Within DFT (PBEsol), Heusler MnCo2Ga (space group Fm-3m) is found to have a cell volume per atom of 11.3 Å^3/atom. zinc-blende tin monocarbide (space group No. 216) was studied in MS2, where its cell volume per atom equals 16.0 Å^3/atom. In the lab, HfN (Fm-3m) shows a volume of 11.53 Å³/atom (diffraction). rock-salt hafnium mononitride (space group No. 225) was studied in DFT (PBEsol), where its cell volume per atom equals 11.4 Å^3/atom. β-platinum(IV) oxide (space group No. 58) (+2.4% biaxial strain in the (001) plane) was studied in PET-OMat-S (machine-learned potential), where its cell volume per atom equals 11.4 Å^3/atom.